Crystal & Symmetry & Case & Method & Remark & Result & observed \\
\hline
ZnSnSb2 (zinc tin antimonide) & I-42d, No. 122 & - & DFT (r2SCAN) & - & volume 31.5 Å³/atom & - \\
Mn2SSe2 & - & sheet & r2SCAN+rVV10 & - & density of states within about 0.2 eV of the Fermi level 0.279 states/eV per atom; spin polarisation near the Fermi level 99.99 %; largest spin moment on one atom 4.013 μB & - \\
MoPtPd & Imm2, No. 44 & - & DFT (PBEsol) & - & energy of formation -0.29 eV/atom & - \\
VCoSi & P63/mmc, No. 194 & - & PET-OMat-S (machine-learned potential) & - & volume 11.8 Å³/atom & VCoSi (Pnma): volume 12.23 Å³/atom (293 K, diffraction) \\
Pt2Pd2Fe3Co3 & Pmm2, No. 25 & 1/1 superlattice & HSE12 & - & density of states within about 0.4 eV of the Fermi level 0.289 states/eV per atom; spin polarisation near the Fermi level -31.87 %; largest spin moment on one atom 3.539 μB & - \\
half-Heusler YbPdSb & - & - & MGGAC & 4f levels left out & calculated band gap 0.00 eV & - \\
Sc4Ir2CoNi & R-3m, No. 166 & 2/2 superlattice & MACE-MPA-0 (machine-learned potential) & - & energy of formation -0.75 eV/atom & - \\
Cs2NiRhS4 & P2/c, No. 13 & 2/2 superlattice & HISS & doubtful & calculated band gap 0.23 eV & - \\
Cd5Y & Cmmm, No. 65 & - & vdW-DF-cx & - & density of states within about 0.4 eV of the Fermi level 0.468 states/eV per atom & - \\
Hf2Rh3 & I4/mmm, No. 139 & - & DFT (r2SCAN) & - & energy of formation -0.87 eV/atom & - \\
HfZrRh2Pd2Ag2 & Pmmm & 1 + 1 superlattice & DFT (r2SCAN) & - & volume 16.1 Å³/atom & - \\
NiPtGe4 & P2/m, No. 10 & 1/1 superlattice & r2SCAN+rVV10 & - & energy of formation -0.20 eV/atom & - \\
YLu & P-6m2 & 3 + 3 superlattice & DFT (r2SCAN) & - & volume 31.3 Å³/atom & - \\
InSb (indium antimonide) & P4/nmm, No. 129 & - & PET-OMAD-S (machine-learned potential) & - & volume 27.6 Å³/atom & InSb (F-43m): volume 34.12 Å³/atom (diffraction) \\
ordered Nb2Se1.5S1.5 & Pm, No. 6 & 1/1 superlattice & HSEsol+SOC & - & calculated band gap 0.00 eV & - \\
CoAgCu4 & Amm2, No. 38 & 1/1 superlattice & DFT (PBEsol) & - & net moment 0.25 μB/atom & - \\
Nb2V2PdIn & Cmmm & 1 + 1 superlattice & SCAN & - & density of states within about 0.4 eV of the Fermi level 0.788 states/eV per atom & - \\
PtGeO & Pca21, No. 29 & - & DFT (r2SCAN) & - & mean electron mass 0.28 m_e & - \\
Sn3SSeTe & Imm2 & - & DFT (PBEsol) & - & energy of formation -0.37 eV/atom & - \\
Sr4BiSbBr2 & P21/m, No. 11 & 2/2 superlattice & DFT (PBEsol) & - & energy of formation -1.46 eV/atom & - \\
MgCdScN & P2/c, No. 13 & 2/2 superlattice & DFT (PBEsol) & - & energy of formation -0.01 eV/atom & - \\
CaAu2Sn2 & C2/m & - & DFT (PBEsol) & - & volume 24.0 Å³/atom & - \\
Pt3Cu2 & R-3m, No. 166 & - & rMS-RPBEl & doubtful: it includes the strain energy of another functional's geometry & energy of formation -0.06 eV/atom & - \\
ordered Ta0.5Nb0.5S2 & R3m, No. 160 & 2/2 superlattice & HSE06+D3(BJ) & - & energy of formation -1.27 eV/atom & - \\
PdRu & P-3m1, No. 164 & 2/2 superlattice & hybrid DFT (HSE06) & - & volume 14.0 Å³/atom & - \\
U2BiSbTe2 & P-4m2, No. 115 & 1/1 superlattice & hybrid DFT (HSE06) & - & net moment 0.96 μB/atom & - \\
AgPtB & P-6m2, No. 187 & 2/2 superlattice & DFT (PBEsol) & - & energy of formation 0.23 eV/atom & - \\
TaWRh4Ni2 & Amm2, No. 38 & 1/1 superlattice & PET-OMat-S (machine-learned potential) & - & energy of formation -0.37 eV/atom & - \\
Hf2Pd2Ni2ZnGa & P-4m2, No. 115 & 1/1 superlattice & DFT (r2SCAN) & - & density 11.46 g/cm³; mean distance to the nearest neighbour 2.682 Å; mean distance from Ga to its 8 nearest neighbours 2.682 Å; mean distance from Zn to its 8 nearest neighbours 2.688 Å & - \\
Ti2Co3Ir3 & R-3m, No. 166 & 1/1 superlattice & SevenNet-l3i5 (machine-learned potential) & - & energy of formation -0.49 eV/atom & - \\
ordered Sr0.5Ca0.5NbO3 & P4/mmm, No. 123 & 1/1 superlattice & MACE-MPA-0 (machine-learned potential) & - & volume 13.4 Å³/atom & - \\
ordered Hf0.5Zr0.5O2 & Pm, No. 6 & 3/3 superlattice & hybrid DFT (HSE06) & - & mean electron mass 1.14 m_e & - \\